Simulation summary

PBE+U predicts that cobalt manganese fluoride (CoMn2F6) (C2/m) (remark: the magnetic order is undecided) has a largest atomic magnetic moment of 4.27 μB, a μ_0M_s of 0.64 T and a FM stabilisation energy against the most favourable competing order of -14 meV per magnetic atom.

DFT (PBE) gives gadolinium palladium silicide (GdPd7Si) (F-43m) a largest atomic magnetic moment of 6.94 μB, a μ_0M_s of 0.54 T, an absolute spin polarisation at the Fermi level of 1 % and a FM stabilisation energy against the most favourable competing order of 1 meV per magnetic atom.

When MnCoSn (P63/mmc) is measured, the saturation moment per atom is 0.7 μB (Ni2In type). r2SCAN meta-GGA gives intermetallic MnCoSn (P6_3/mmc) a largest atomic magnetic moment of 3.75 μB, a μ_0M_s of 1.17 T and an absolute spin polarisation at the Fermi level of 12 %.

r2SCAN meta-GGA predicts that zirconium chromium iron germanide (Zr2CrFeGe2) (P2_1/m) has a largest atomic magnetic moment of 2.93 μB, a μ_0M_s of 0.00 T, an absolute spin polarisation at the Fermi level of 0.0 % and a FM stabilisation energy against the most favourable competing order of -114 meV per magnetic atom.

DFT (PBE) gives intermetallic Sc2Fe4Co7 (R-3m) a largest atomic magnetic moment of 2.79 μB, a μ_0M_s of 1.38 T, an absolute spin polarisation at the Fermi level of 68 % and a FM stabilisation energy against the most favourable competing order of 97 meV per magnetic atom.

r2SCAN meta-GGA gives intermetallic Ti7Fe9Al2 (P-3m1) (remark: the magnetic order is undecided) a largest atomic magnetic moment of 1.03 μB, a μ_0M_s of 0.06 T, an absolute spin polarisation at the Fermi level of 55 % and a FM stabilisation energy against the most favourable competing order of 0.0 meV per magnetic atom.

r2SCAN meta-GGA gives Ni2Ga2O5 (C2/m) a largest atomic magnetic moment of 1.59 μB, a μ_0M_s of 0.00 T and a FM stabilisation energy against the most favourable competing order of -112 meV per magnetic atom.

When LiFeO2 (I41/amd) is measured, the ordered moment is 4.5 μB (tetragonal, for Fe, 77 K). PBE+U gives gamma-LiFeO2 (I4_1/amd) a largest atomic magnetic moment of 3.86 μB, a μ_0M_s of 0.00 T and a FM stabilisation energy against the most favourable competing order of -226 meV per magnetic atom.

r2SCAN meta-GGA gives zinc-blende CoSe a largest atomic magnetic moment of 2.24 μB, a μ_0M_s of 0.00 T and a FM stabilisation energy against the most favourable competing order of -198 meV per magnetic atom.

r2SCAN meta-GGA gives Sc2Co2Pb (P4/mbm) a largest atomic magnetic moment of 1.45 μB, a μ_0M_s of 0.24 T, an absolute spin polarisation at the Fermi level of 5 % and a FM stabilisation energy against the most favourable competing order of 3 meV per magnetic atom.

r2SCAN meta-GGA predicts that calcium thorium manganese silicide (Ca2ThMn4Si4) (I4mm) has a largest atomic magnetic moment of 3.56 μB, a μ_0M_s of 0.00 T, an absolute spin polarisation at the Fermi level of 0.0 % and a FM stabilisation energy against the most favourable competing order of -183 meV per magnetic atom.

r2SCAN meta-GGA predicts that lithium europium ytterbium hydride (Li2EuYbH6) (P4/mmm) has a largest atomic magnetic moment of 6.75 μB, a μ_0M_s of 0.84 T, an absolute spin polarisation at the Fermi level of 90 % and a FM stabilisation energy against the most favourable competing order of 5 meV per magnetic atom.

r2SCAN+rVV10 predicts that tantalum vanadium sulfide (Ta2VS6) (Cm) has a largest atomic magnetic moment of 1.42 μB, a μ_0M_s of 0.00 T and a FM stabilisation energy against the most favourable competing order of -36 meV per magnetic atom.

r2SCAN meta-GGA gives intermetallic VMn4CoGa2 (R3m) a largest atomic magnetic moment of 3.62 μB, a μ_0M_s of 0.37 T and an absolute spin polarisation at the Fermi level of 22 %.

In the lab, FeO (Fm-3m) shows an ordered moment of 4.03 μB (for Fe, for the composition Fe₀.₉₉O, at 8 K, by neutron diffraction, on a powder). r2SCAN+U predicts that iron oxide (FeO) (P2_1/c) has a largest atomic magnetic moment of 3.30 μB, a μ_0M_s of 0.00 T and a FM stabilisation energy against the most favourable competing order of -82 meV per magnetic atom.

r2SCAN+U gives rubidium cobalt oxide (RbCo3O6) (C2/m) a largest atomic magnetic moment of 1.05 μB, a μ_0M_s of 0.00 T and a FM stabilisation energy against the most favourable competing order of -18 meV per magnetic atom.

r2SCAN meta-GGA gives intermetallic GdPtAg (Pnma) (remark: the magnetic order is undecided) a largest atomic magnetic moment of 7.06 μB, a μ_0M_s of 0.00 T, an absolute spin polarisation at the Fermi level of 0.0 % and a FM stabilisation energy against the most favourable competing order of -3 meV per magnetic atom.

r2SCAN meta-GGA predicts that chromium rhenium boride (CrRe3B2) (Cmcm) has a largest atomic magnetic moment of 1.08 μB, a μ_0M_s of 0.00 T, an absolute spin polarisation at the Fermi level of 0.0 % and a FM stabilisation energy against the most favourable competing order of -7 meV per magnetic atom.

r2SCAN+U gives strontium iron oxide (SrFe2O4) (F-43m) a largest atomic magnetic moment of 3.62 μB, a μ_0M_s of 0.00 T and a FM stabilisation energy against the most favourable competing order of -458 meV per magnetic atom.

r2SCAN+U predicts that Ni2FeO3(OH) (Pm) has a largest atomic magnetic moment of 3.79 μB, a μ_0M_s of 0.16 T and a FM stabilisation energy against the most favourable competing order of -93 meV per magnetic atom.

r2SCAN meta-GGA gives intermetallic Fe3Ir4Al (P-3m1) a largest atomic magnetic moment of 3.39 μB, a μ_0M_s of 0.18 T, an absolute spin polarisation at the Fermi level of 9 % and a FM stabilisation energy against the most favourable competing order of -104 meV per magnetic atom.

r2SCAN meta-GGA predicts that iron nickel antimonide (FeNiSb2) (Pnnm) has a largest atomic magnetic moment of 2.67 μB, a μ_0M_s of 0.00 T, an absolute spin polarisation at the Fermi level of 0.0 % and a FM stabilisation energy against the most favourable competing order of -39.4 meV per magnetic atom.

Experimentally, LuFe2O4 (R-3m) has a net moment of 0.414 μB/atom (a saturated moment, from the magnetisation). r2SCAN+U gives lutetium iron oxide (LuFe2O4) (R-3m) a largest atomic magnetic moment of 3.63 μB, a μ_0M_s of 0.00 T, an absolute spin polarisation at the Fermi level of 0.0 % and a FM stabilisation energy against the most favourable competing order of -12 meV per magnetic atom.

DFT (PBEsol) predicts that Co3ZnH (R3m) has a largest atomic magnetic moment of 1.54 μB, a μ_0M_s of 0.00 T, an absolute spin polarisation at the Fermi level of 0.0 % and a FM stabilisation energy against the most favourable competing order of -7 meV per magnetic atom.

r2SCAN meta-GGA gives barium zinc iridium oxide (Ba2ZnIrO6) (Fm-3m) a largest atomic magnetic moment of 1.12 μB, a μ_0M_s of 0.00 T and a FM stabilisation energy against the most favourable competing order of -50 meV per magnetic atom.

DFT (PBE) predicts that lithium lanthanum iron oxide (LiLa2FeO6) (I4/m) has a largest atomic magnetic moment of 2.18 μB, a μ_0M_s of 0.00 T and a FM stabilisation energy against the most favourable competing order of -18 meV per magnetic atom.

r2SCAN meta-GGA gives manganese beryllium boride (Mn2BeB2) (Cmcm) a largest atomic magnetic moment of 2.62 μB, a μ_0M_s of 0.00 T, an absolute spin polarisation at the Fermi level of 0.0 % and a FM stabilisation energy against the most favourable competing order of -42 meV per magnetic atom.

r2SCAN meta-GGA gives cesium silver fluoride (CsAgF5) (P4/nmm) a largest atomic magnetic moment of 0.14 μB, a μ_0M_s of 0.00 T and a FM stabilisation energy against the most favourable competing order of -3 meV per magnetic atom.

r2SCAN+U predicts that CoMnO2 (Pmc21) has a largest atomic magnetic moment of 4.01 μB, a μ_0M_s of 0.46 T and a FM stabilisation energy against the most favourable competing order of -111 meV per magnetic atom.

r2SCAN meta-GGA predicts that CoB2O4 (Pc) has a largest atomic magnetic moment of 2.47 μB, a μ_0M_s of 0.00 T and a FM stabilisation energy against the most favourable competing order of -12.2 meV per magnetic atom.

r2SCAN meta-GGA gives protactinium indium carbide (Pa2InC) (P6_3/mmc) (remark: the magnetic order is undecided) a largest atomic magnetic moment of 0.13 μB, a μ_0M_s of 0.09 T, an absolute spin polarisation at the Fermi level of 12 % and a FM stabilisation energy against the most favourable competing order of 2 meV per magnetic atom.

DFT (PBE) predicts that intermetallic Y2FeCo3 (P6_3/mmc) has a largest atomic magnetic moment of 2.37 μB, a μ_0M_s of 0.61 T, an absolute spin polarisation at the Fermi level of 56 % and a FM stabilisation energy against the most favourable competing order of 12 meV per magnetic atom.